Computed values

1. orthorhombic barium vanadium trisulfide (Cmc21, no. 36): DFT (r2SCAN) (remark: without LO-TO splitting) highest zone-center phonon 471 cm⁻¹; vs measured: BaVS3 (P63/mmc): highest zone-centre phonon 365 cm⁻¹ (single crystal, 280 K, Raman scattering)